Computed values

[DFT-r2SCAN] Sr3MoN4 in Pbca: atomic volume = 18.5 Å³ per atom [lab value: volume 18.28 Å³/atom (diffraction)]
[r2SCANh] chalcopyrite AgAlSe2 in I-42d: atomic volume = 24.6 Å³ per atom [lab value: volume 23.83 Å³/atom (diffraction)]
[DFT-r2SCAN] ScMnSi in P-62m: atomic volume = 16.5 Å³ per atom
[DFT-r2SCAN] LiTaO3 in Pnma: atomic volume = 10.1 Å³ per atom [lab value: LiTaO3 (R3c): volume 10.56 Å³/atom (diffraction)]
[DFT-HSE06] Ni8CoRh15O32 in P-1: atomic volume = 10.8 Å³ per atom
[HSE06+D3] AlTe in P63/mmc: atomic volume = 29.5 Å³ per atom
[r2SCAN+U] Na12Co4SiO4(CO3)4(PO4)3 in P1: atomic volume = 11.5 Å³ per atom
[DFT-r2SCAN] Zr2RhCu in P21/m: atomic volume = 17.9 Å³ per atom